{"compound": "Fe(OH)₂F", "space_group": "C2, #5", "method": "BEEF-vdW", "mean atomic volume [Å^3/atom]": 9.5}
{"compound": "MnFe(BO₃)(CO₃)", "space_group": "P2/c, #13", "method": "r2SCAN+U", "mean atomic volume [Å^3/atom]": 9.6}
{"compound": "HfFeSi", "space_group": "Pnma, #62", "method": "r2SCAN meta-GGA", "mean atomic volume [Å^3/atom]": 14.9}
{"compound": "K2PdBr4", "space_group": "P4/mmm", "method": "r2SCAN+rVV10", "mean atomic volume [Å^3/atom]": 32.6, "experiment": "volume 33.79 Å³/atom (diffraction)"}
{"compound": "Cs₂CuAlP₂", "space_group": "P4₂/m, #84", "method": "HSE06 hybrid DFT", "mean atomic volume [Å^3/atom]": 29.6}
{"compound": "TlCdClF₂", "space_group": "P4mm, #99", "method": "rev-vdW-DF2", "mean atomic volume [Å^3/atom]": 22.7}
{"compound": "RbAg₂NbS₄", "space_group": "C2/m, #12", "method": "r2SCAN+rVV10", "mean atomic volume [Å^3/atom]": 25.7}
{"compound": "Hf₃Cu₄Si₄", "space_group": "Immm, #71", "method": "r2SCAN meta-GGA", "mean atomic volume [Å^3/atom]": 14.5}
{"compound": "RbNa₂Au₃Bi₂", "space_group": "R-3m, #166", "method": "HSEsol", "mean atomic volume [Å^3/atom]": 27.5}
{"compound": "TaCo₂", "space_group": "Fd-3m, #227", "system": "spin-restricted", "method": "r2SCAN meta-GGA", "mean atomic volume [Å^3/atom]": 12.3, "experiment": "TaCo2 (Fd-3m): volume 12.59 Å³/atom (diffraction)"}
{"compound": "RaOs₂O₆", "space_group": "P-1, #2", "method": "r2SCAN meta-GGA", "mean atomic volume [Å^3/atom]": 12.9}
{"compound": "BaMg₂CdPb₂", "space_group": "Amm2, #38", "method": "r2SCAN meta-GGA", "mean atomic volume [Å^3/atom]": 31.3}
{"compound": "Bi₄Te₂S", "space_group": "R-3m, #166", "method": "DFT (PBE)", "mean atomic volume [Å^3/atom]": 33.8}
{"compound": "Pt₃Ge", "space_group": "I4/mcm, #140", "method": "r2SCAN meta-GGA", "mean atomic volume [Å^3/atom]": 15.3}
{"compound": "Li₃TeS₃Br", "space_group": "R3m, #160", "method": "r2SCAN meta-GGA", "mean atomic volume [Å^3/atom]": 23.8}
{"compound": "TaXeF₇", "space_group": "P1, #1", "method": "r2SCAN+D4", "mean atomic volume [Å^3/atom]": 18.1}